Calculated properties

With LDA, we obtain for LaBiO3 in R-3, rhombohedral (at 2 GPa) a calculated band gap of 2.70 eV. Calculations on Sr6Ca2N4Se in R3m (+1.6% biaxial strain in the (0001) plane) with r²SCANh yield a calculated band gap of 0.95 eV. Calculations on WO2Cl2 in Pmc2_1, orthorhombic (-3% biaxial strain in the (100) plane, other dimensions held) with M08-SO yield a calculated band gap of 5.27 eV. In experiments on unstrained WO2Cl2 (Cc), the band gap is 2.8 eV (UV-vis diffuse reflectance). Calculations on alpha-CF4 in C2/c, monoclinic (at 2 GPa) with HSE06+D3 yield a calculated band gap of 12.30 eV.